r2SCAN meta-GGA predicts that ZrMnP in P-62m has a net magnetization of 0.0 μB per atom. Experimentally, ZrMnP (orthorhombic TiNiSi-type, Pnma) has a saturation moment per atom of 0.6333 μB (single crystal, 50 K, magnetometry).
r²SCAN+rVV10 gives Dy<sub>3</sub>PbC in Pm-3m (remark: 4f moments left out) a net magnetization of 0.0 μB per atom.
r²SCAN+rVV10 predicts that TlPrHg<sub>2</sub>Te<sub>4</sub> in P-3m1 (remark: 4f moments left out) has a net magnetization of 0.0 μB per atom.
r2SCAN meta-GGA predicts that CsMn<sub>2</sub>Be<sub>2</sub>As<sub>3</sub> in P4mm has a net magnetization of 0.0 μB per atom.